We ran DFT (PBE) on Cd$_2$STe [R3m, rhombohedral] (remark: doubtful: the gap is so narrow that the bands may be crossed or inverted) and found that its calculated lowest direct band-gap energy E$_{dir}$ is 0.041 eV. When SnSi$_3$ [R3m, rhombohedral] (uniaxially strained by +3% along [0001]) is calculated with SCAN, the calculated lowest direct band-gap energy E$_{dir}$ is 0.763 eV. When ceria (CeO$_2$) (biaxially strained by -2% in the (111) plane) is calculated with MS2, the calculated lowest direct band-gap energy E$_{dir}$ is 2.362 eV. In experiments on unstrained CeO2 (fluorite, Fm-3m), the smallest direct gap is 3.37 eV (powder, diffuse reflectance). We ran r2SCAN meta-GGA on GeSi7C8 [Cm] (on the lattice of SnSi7C8) and found that its calculated lowest direct band-gap energy E$_{dir}$ is 2.645 eV. When 1T-tin diselenide (biaxially strained by -1% in the (0001) plane) is calculated with GW (G₀W₀@PBE), the calculated lowest direct band-gap energy E$_{dir}$ is 1.623 eV. As measured, unstrained SnSe2 (CdI2 type, P-3m1) has a smallest direct gap of 1.97 eV (single crystal, 77 K, allowed direct transitions, optical absorption edge). When hexagonal zinc telluride [P6$_3$mc, hexagonal] (+1% equibiaxial strain in (0001), other strain components zero) is calculated with HSE06@PBE, the calculated lowest direct band-gap energy E$_{dir}$ is 1.841 eV. Measurements on ZnTe (P63mc) find a band gap of 2.3 eV (nanostructure, micro-photoluminescence of single nanowires at room temperature). When rubidium hydrosulfide (RbHS) [P2$_1$/m, monoclinic] is calculated with DFT (PBEsol), the calculated lowest direct band-gap energy E$_{dir}$ is 3.045 eV. When BaPbHf$_2$O$_6$ [P4/mmm, tetragonal] (biaxially strained by -1.6% in the (001) plane) is calculated with DFT (PBE), the calculated lowest direct band-gap energy E$_{dir}$ is 3.613 eV.